Computed values

## MnRh3As in P4/nmm
GGA-PBE results
mass density: 9.78 g/cc
energy relative to competing phases: 37 meV/atom
atomization energy per atom: 5.14 eV/atom
total density of states (TDOS) at EF: 0.61 per eV per atom

## Ba3AcFe4O12 in Im-3m
r²SCAN+U results
mass density: 7.02 g/cc
energy relative to competing phases: 9 meV/atom
total density of states (TDOS) at EF: 0.13 per eV per atom

## Na3Fe2O5 in P1
r²SCAN results
magnetic moment per atom: 0.10 μB/atom

## Ba3Ti3O6(BO3)2 in P-62m
HSE results
calculated Eg: 3.73 eV

## Sr4N2Te in R-3m
r²SCAN+rVV10 results
magnetic moment per atom: 0.00 μB/atom

## PdBr2 in C2/m
r²SCAN+rVV10 results
mass density: 5.50 g/cc
energy relative to competing phases: 34 meV/atom
atomization energy per atom: 2.84 eV/atom
expt.: PdBr2 (P21/c): cohesive energy 2.47 eV per atom (heats of formation); PdBr2 (monoclinic, P21/c): density 5.173 g/cm³ (289 K)

## Li4Ti3O8 in C2
r²SCAN+U results
magnetic moment per atom: 0.00 μB/atom

## RbTlS in Pnma
HSE results
calculated minimum direct band gap: 2.45 eV

## Mg3As2Cl12 in P3, gap: HSE06
the Bethe-Salpeter equation (on r²SCAN's bands, from HSE06's gap) results
optical gap (first bright exciton, based on the HSE06 fundamental gap): 3.62 eV

## Ca2ReN3 in Cmc21
GGA-PBE results
mass density: 5.33 g/cc
atomization energy per atom: 5.29 eV/atom
total density of states (TDOS) at EF: 0.28 per eV per atom

## (H3O)2Sr(SO4)2 in R-3, gap: G0W0
the Bethe-Salpeter equation (on r²SCAN's bands) results
lowest singlet exciton binding energy from the Bethe–Salpeter equation: 1.260 eV
energy offset ΔE of the lowest optically bright exciton from the lowest singlet state: 0.000 meV
splitting between the lowest singlet and the first non-dark singlet: 0.000 meV
total oscillator strength f_tot of the first bright exciton: 0.30 per nm³
first bright exciton's oscillator strength in its most strongly absorbed polarisation: 0.5 per nm³
exciton singlet–triplet splitting: 343.2 meV

## NbPtBe in Pnma
r²SCAN results
average volume per atom: 13.6 A^3/atom

## La2CuSnO6 in P21/c
r²SCAN results
calculated Eg: 0.90 eV

## Ca3BN3 in P4/mmm
HSE results
magnetic moment per atom: 0.00 μB/atom

## BaMgSbF in P4/nmm, start: HSE06
G0W0 from HSE06 results
minimum direct G0W0 band gap (HSE06 starting point): 2.32 eV
smallest vertical gap relative to the band gap Eg, both from HSE06-based G₀W₀: 0.00 eV

## RbClO4 in Cmcm
rev-vdW-DF2 results
average volume per atom: 17.7 A^3/atom
expt.: RbClO4 (Pnma): volume 16.82 Å³/atom (diffraction)

## Ba2RhH5 in I4mm
r²SCAN results
average volume per atom: 16.2 A^3/atom

## Li2GeF6 in P-31m
r²SCAN results
shear modulus of elasticity: 46 GPa
modulus of elasticity: 114 GPa

## MnPd3S4 in P-43n
r²SCAN results
formation enthalpy: -0.60 eV/atom

## Na4CuAuAs2 in C2/m
HSE results
calculated minimum direct band gap: 1.09 eV

## Lu2SeF4 in P4/mbm
r²SCAN results
magnetic moment per atom: 0.00 μB/atom

## Cs2RhPdH6 in Fm-3m
r²SCAN results
average volume per atom: 14.3 A^3/atom

## InIr2NbS6 in R3
HSE results
calculated Eg: 1.04 eV

## Hg4CdO5 in C2
HSE06+D3 results
average volume per atom: 15.7 A^3/atom

## NH4Se2Br3 in C2
r²SCAN+D4 results
calculated Eg: 1.77 eV

## Cu2BH3S4 in Cm
HSEsol results
calculated Eg: 3.01 eV

## CaPdH2 in P4/mmm
r²SCAN results
magnetic moment per atom: 0.00 μB/atom

## VSeS in P3m1, double counting: fixed, kelvin: 600
PBEsol+DMFT at 600 K with a fixed double counting results
spectral weight on magnetic ions normalised to the total at the poorer edge of the DMFT energy gap, assigned 0 if there is no gap or a broad band sets it: 0.0 %

## C1b MnPdSb
GGA-PBE results
mass density: 7.81 g/cc
energy relative to competing phases: 52 meV/atom
atomization energy per atom: 3.67 eV/atom
total density of states (TDOS) at EF: 0.31 per eV per atom

## O3-type NaCrO2
r²SCAN results
mass density: 4.39 g/cc
energy relative to competing phases: -150 meV/atom
atomization energy per atom: 4.85 eV/atom

## CsFeO2 in P41212, double counting: following, kelvin: 600
PBEsol+DMFT at 600 K results
spectral weight on magnetic ions normalised to the total at the poorer edge of the DMFT energy gap, assigned 0 if there is no gap or a broad band sets it: 47 %

## Pt5ZnSi in P4/mmm
r²SCAN results
shear modulus of elasticity: 79 GPa
modulus of elasticity: 212 GPa